DFT results

[DFT-PBEsol] NbRh (P2/m), at 9 GPa: lowest optical phonon at the zone centre (negative if imaginary) = 90.15 cm⁻¹
[DFT-r2SCAN] PbGe7 (R3) (remark: metallic, and in good metals electrons carry most of the heat; the lattice part leaves out scattering by electrons, so may be too high): lowest optical phonon at the zone centre (negative if imaginary) = 49.36 cm⁻¹, mean lattice thermal conductivity at 300 K = 3.145 W/(m K), lattice thermal conductivity along the c axis at 300 K = 3.093 W/(m K), mean lattice thermal conductivity at 300 K with a single isotope of each element = 3.220 W/(m K)
[DFT-r2SCAN] antifluorite rubidium sulfide (Fm-3m): density = 2.870 g/cm³, mean distance to the nearest neighbour = 3.366 Å, lattice constant a = 7.774 Å, mean distance from the Rb site to its 4 nearest neighbours = 3.366 Å; vs lab value: density = 2.91 g/cm³ (293 K), a = 7.65 Å (antifluorite)
[DFT-r2SCAN] GaTaO4 (F-43m): density = 3.490 g/cm³, mean distance to the nearest neighbour = 1.818 Å, lattice constant a = 8.429 Å, mean distance from the Ta site to its 4 nearest neighbours = 1.836 Å
[DFT-r2SCAN] AlGa2In2P5 (Imm2): mean electronic relative permittivity = 9.061, long-wavelength refractive index (mean over directions) = 3.010
[DFT-PBEsol] InPt2Al (Pmm2): density of states within about 0.2 eV of the Fermi level = 0.317 states/eV per atom, mean Fermi velocity = 8.353 10⁵ m/s
[DFT-HSE06] Zn2CdSSe2 (I-4m2): theoretical smallest direct gap = 2.121 eV
[PET-OMAD-S (machine-learned potential)] InZr3 (Pm-3n): shear modulus (Hill average) = 31.45 GPa, Young's modulus (Hill average) = 84.92 GPa, elastic constant C11 = 172.0 GPa, elastic constant C12 = 55.65 GPa, elastic constant C44 = 20.29 GPa, Poisson's ratio (Hill average) = 0.350
[DFT-HSE06] CdRb2Cl2Br2 (I4/mmm) (remark: doubtful): hole mass (harmonic mean over directions) = 3.930 m_e
[DFT-PBEsol] IrLiIn2 (Fm-3m), on the lattice of IrRhIn2: phonon-limited resistivity at 300 K = 8.3 μΩ cm
[MS2] RbCsSbF5 (Amm2), -1.6% (100) biaxial strain: theoretical band gap = 5.06 eV
[DFT-PBEsol] SnSr2O2S2 (C2/m): formation energy = -1.99 eV per atom
[DFT-r2SCAN] ZrS2 (zirconium disulfide) (Fd-3m): formation energy = -1.82 eV per atom; vs lab value: ZrS2 (hexagonal, P-3m1): formation enthalpy = -577.4 kJ/mol, or -1.995 eV/atom (298 K)
[DFT-r2SCAN] PbSn2SiO8 (C2/m): volume = 11.3 Å³ per atom
[rMGGAC] Mo3S2Se4 (P-3m1): density of states within about 0.2 eV of the Fermi level = 0.384 states/eV per atom
[DFT-HSE06] GaNaSiO4 (I-4): electron effective mass = 0.46 electron masses
[DFT-HSE06] CuAu3Hf2 (P4mm) (remark: doubtful: it includes the strain energy of another functional's geometry): formation energy = -0.46 eV per atom
[PET-OMat-S (machine-learned potential)] ScRb2Cl5 (P4/mmm): shear modulus (Hill average) = 4.19 GPa, Young's modulus (Hill average) = 11.18 GPa, elastic constant C11 = 19.29 GPa, elastic constant C12 = 2.02 GPa, elastic constant C13 = 4.88 GPa, elastic constant C33 = 50.43 GPa
[DFT-r2SCAN] Sn3GeSi2 (Imm2) (remark: without LO-TO splitting): highest zone-center phonon = 352 cm⁻¹
[PBEsol+DMFT] RuLiF6 (R-3): largest lasting moment of a d shell in the paramagnet = 2.620 μB, largest instantaneous moment of a d shell = 2.848 μB
[DFT (LDA)] orthorhombic potassium niobate: theoretical smallest direct gap = 2.885 eV
[DFT-PBEsol] HfLaBa2O6 (C2/m): formation energy = -3.03 eV per atom
[DFT-PBEsol] Ru2Nb2CN3 (P2/m): formation energy = -0.32 eV per atom
[DFT (LDA)] InSeS2 (P1): formation energy = -0.34 eV per atom
[PET-MAD-S 1.6 (machine-learned potential)] InSc2YN (P4/mmm): volume = 19.4 Å³ per atom
[DFT-HSE06] Cu2CaS2 (P-3m1): volume = 17.5 Å³ per atom
[HISS] V2MoTe6 (C2/m), -2.25% uniaxial strain along [010]: theoretical band gap = 0.00 eV
[DFT-HSE06] SnPbSc2O6 (R3): theoretical band gap = 3.54 eV
[optB88-vdW] Al2ZnPtSr (I4mm): formation energy = -0.72 eV per atom
[DFT-r2SCAN] Bi2Te3 (bismuth telluride) (I41md) (remark: doubtful: it relaxed to a cell whose proportions differ from the given one's by over 8%): volume = 42.1 Å³ per atom; vs lab value: Bi2Te3 (R-3m): volume = 33.95 Å³/atom (diffraction)
[DFT-PBEsol] RhBaGeSi2 (I4mm): volume = 19.4 Å³ per atom
[DFT-HSE06] MgSr2Sb2 (Cmc21), ε_[001] = -0.8%, uniaxial: longest distance from Sb to its first shell of neighbours = 3.466 Å, mean transverse strain = 0.201 %